Simulation summary

Experimentally, unstrained InN (P63mc) has a volume of 15.39 Å³/atom (diffraction). Within SevenNet-l3i5+D3(BJ) (machine-learned potential), wurtzite InN (+1% biaxial strain parallel to (11-20)) is found to have a V/N of 16 Å^3/atom.
Experimentally, Co (Fm-3m) has a bulk modulus of 187 GPa (fcc). Co (Fm-3m) was studied in DFT (PBE), where its incompressibility equals 222 GPa.